First-principles data

[r²SCAN+rVV10] Cs3CdTe3 (space group C2/m): bulk modulus B0 = 16 GPa
[PBEsol] L12 VIr3: rigidity modulus = 236 GPa, tensile modulus = 580 GPa
[r²SCAN] YMgCu10 (space group R3m), (10-17) slab: surface energy γ = 1.49 J m-2
[r²SCAN] Ca2Fe2Ge2N (space group C2/m): enthalpy of formation = -0.59 eV atom⁻¹
[HSE06] Lu2Te5O13 (space group P-1): computed minimum direct band gap = 4.34 eV
[r²SCAN] V2RuGe (space group Ama2), (111) surface: surface energy γ = 2.35 J m-2
[r²SCAN] Ba6ZrO8 (space group Fm-3m), element: O: average screening contribution to the O 1s shift = 1.32 eV
[r²SCAN] Ta6MoFe (space group I4/mmm): largest local moment = 1.64 μB, net magnetization = 0.00 T, magnitude of the spin polarization at the Fermi level = 0.00 %, energy change from FM to the most stable non-FM ordering = -18 meV per magnetic atom
[HSE06] LiTiNbO5 (space group Pnma): computed E_gap = 4.37 eV
[r²SCAN] Sc2HfN (space group Immm): surface energy γ of the lowest-energy face in its most stable termination at the nitrogen-rich limit = 1.36 J m-2, Φ (lowest-energy face, lowest-energy termination, N-rich limit) = 3.28 eV
[the study of adsorption in HSE06 (starting from r²SCAN's structures)] HfZrO (space group P21/c), (011) slab, slab: large: HSE06 adsorption energy of H = -0.84 eV
[r²SCAN] ordered Cd0.125Zn0.875Se (space group F-43m), neutral zinc vacancy defect: change in net magnetic moment per vacancy = 0.83 μB
[r²SCAN] La3BiO6 (space group C2/c), (010) slab: IP = 4.75 eV
[r²SCAN+rVV10] SiO2 (space group C2/m): cell volume per atom = 19.4 A^3/atom; vs measured: volume 19.52 Å³/atom (340 K, diffraction)
[r²SCAN+rVV10, against HSE06's band edges] ordered In0.125Ga0.875Sb (space group F-43m), calcium-for-indium substitution: position of the defect's donor level below E_CBM = 0.45 eV, acceptor level above the VBM = 0.16 eV, depth ΔE of the deepest defect level from the closer of Ec and Ev = 0.16 eV
[r²SCAN+rVV10] AgGaTeSe (space group Cc): cell volume per atom = 27.2 A^3/atom